Simulation summary

Within MACE-MPA-0 (machine-learned potential), TiTa3C3Si (R3m, no. 160) is found to have a polycrystalline shear modulus in the Voigt-Reuss-Hill approximation of 74.99 GPa, a polycrystalline Young's modulus (Hill) of 200.9 GPa, a c11 of 378.8 GPa, a c12 of 136.1 GPa, a c13 of 146.2 GPa and a c33 of 277.6 GPa. TaWMo4CoIr (Pmm2, no. 25) was studied in r2SCAN meta-GGA, where its D_calc equals 13.59 g/cc, its average nearest-neighbor distance equals 2.533 Å, its a equals 4.929 Å, its lattice parameter b equals 4.946 Å, its lattice parameter c equals 5.012 Å and its average nearest-neighbor distance at the 12-coordinate Co site equals 2.769 Å. Tl2VI5Br (I4mm) (on the lattice of Cs2VI5Br) was studied in PBEsol+DMFT, where its highest long-lived on-site d-electron moment in the paramagnetic (PM) phase equals 1.257 μB, its largest instantaneous d-electron local moment equals 1.879 μB and its quasiparticle mass renormalization equals 3.091. UAuAs2 (P4/nmm) was studied in optB88-vdW, where its N(E) within ~0.2 eV of EF equals 1.494 states/eV per atom, its spin polarization P close to the Fermi level equals 72.15 % and its largest on-site spin moment equals 1.947 μB. Ba3CaSn2O8 (P-3m1, no. 164) was studied in r2SCAN meta-GGA, where its calculated VBM–CBM gap equals 3.5 eV. InScN2 (P-3m1, no. 164) was studied in HSE06 hybrid DFT (remark: doubtful), where its harmonic mean of the directional hole effective masses equals 0.937 m_0. As measured, unstrained Sr2CuWO6 (I4/m) has a = 5.429, c = 8.416 Å (300 K, neutron powder diffraction). double perovskite strontium copper tungstate (under biaxial strain of -1.5% in the (100) plane) was studied in r2SCAN meta-GGA, where its lattice parameter c equals 8.475 Å, its D_calc equals 7.024 g/cc, its average nearest-neighbor distance equals 2.060 Å, its shortest bond length from Sr to its first coordination sphere equals 2.607 Å, its longest center-to-vertex distance in the Sr coordination polyhedron equals 2.732 Å and its out-of-plane strain normal to (100) equals 1.161 %. Within GLLB-SC, Zr2Pd2InP (I-42d, no. 122) (under biaxial strain of +0.75% in the (100) plane) is found to have a calculated smallest direct gap of 0.504 eV.